Calculated properties

Compound  Space group  System  Functional  Remark  Result  observed
Y2CN2O2  P-3m1  -3% biaxial strain in the (0001) plane  HSE06 hybrid DFT  -  calculated band gap 5.4 eV  -
MoSi2-type Ti2Pd  I4/mmm  under uniaxial strain of -0.75% in the [100] direction  r2SCAN meta-GGA  without LO-TO splitting  highest zone-center phonon frequency 320 cm⁻¹  -
BN  Fm-3m  -  HSE06 hybrid DFT  -  calculated smallest direct gap 7.339 eV  BN (hexagonal (h-BN), P63/mmc): smallest direct gap 6.4 eV (film, 300 K, photocurrent spectroscopy)
4H-SiC  P63mc  -1.5% biaxial strain in the (11-20) plane  GFN1-xTB (tight binding)  -  volume 11 Å³ per atom  unstrained SiC (R3m): volume 10.36 Å³/atom (diffraction)
Sb3GaP4  P3m1  -  HISS+SOC  -  calculated band gap 0.9 eV  -
HgMgSe2  Pmc21  under biaxial strain of +1.2% in the (001) plane  MS2  -  calculated band gap 1.0 eV  -
InGa3Sb4  Cm  -  PET-OMat-S (machine-learned potential)  -  shear modulus (Hill average) 24.10 GPa; Young's modulus (Hill average) 60.52 GPa; Poisson's ratio (Hill average) 0.256; Vickers hardness (empirical estimate) 3.639 GPa; longitudinal speed of sound in a polycrystal 3.712 km/s; transverse speed of sound in a polycrystal 2.127 km/s  -
α-copper indium diselenide  -  -  DFT (PBEsol)  -  lowest optical phonon at the zone centre (negative if imaginary) 56.34 cm⁻¹  -
Si2CGe  P-4m2  under uniaxial strain of -1.5% in the [100] direction  r2SCAN meta-GGA  -  calculated band gap 0.0 eV  -
RhAsO4  Cmmm  -  DFT (PBEsol)  -  volume 10 Å³ per atom  -
CdZn3Se3Te  R3m  -  DFT (PBEsol)  doubtful  mean electronic relative permittivity 8.162; mean lattice thermal conductivity at 300 K 6.930 W/(m K); lattice thermal conductivity across the c axis at 300 K 7.026 W/(m K); lattice thermal conductivity along the c axis at 300 K 6.739 W/(m K); mean lattice thermal conductivity at 300 K with a single isotope of each element 7.105 W/(m K); long-wavelength refractive index (mean over directions) 2.857  -
InGaAl3N5  Imm2  -  DFT-LDA  -  mean electron effective mass 0.26 electron masses  -
Zn5S4Se  R3m  -  HISS  -  calculated smallest direct gap 3.223 eV  -
Sr2YSbO6  C2/m  -  MS2  doubtful: it includes the strain energy of another functional's geometry  formation energy -2.9 eV per atom  -
InHgBi2Sb2  Pm  -  HSE12  -  calculated band gap 0.0 eV  -
TiTaMoRh  F-43m  -  r2SCAN meta-GGA  -  volume 16 Å³ per atom  -